Calculated properties

Crystal, Symmetry, System, Functional, Remark, Result, lab value
D022-TiGa3, I4/mmm, "(100) surface, 3.7 Å film", r²SCAN, -, density of states within about 0.2 eV of the Fermi level 0.778 states/eV per atom, -
Sn₃Ge₂Si₄C₃, "Cm, No. 8", -, DFT-LDA, doubtful: it includes the strain energy of another functional's geometry, energy of formation 0.47 eV per atom, -
Ga2Te5, I4/m, -, HSE06@PBE, -, calculated widest gap near the Fermi level 1.556 eV; calculated gap between filled and empty levels 1.556 eV, "Ga2Te5 (I4/m): smallest direct gap 1.36 eV (film, optical absorption corrected for scattering)"
ordered In₀.₅Al₀.₅As, "R3m, No. 160", "Cd substitutional on In (site 2 of 2), doped with 12.5% cadmium", GGA-PBEsol, -, lattice constant a 4.139 Å; lattice constant c 41.05 Å; mean distance from the doped site to its 4 nearest neighbours 2.592 Å; change in volume per atom -0.435 %, -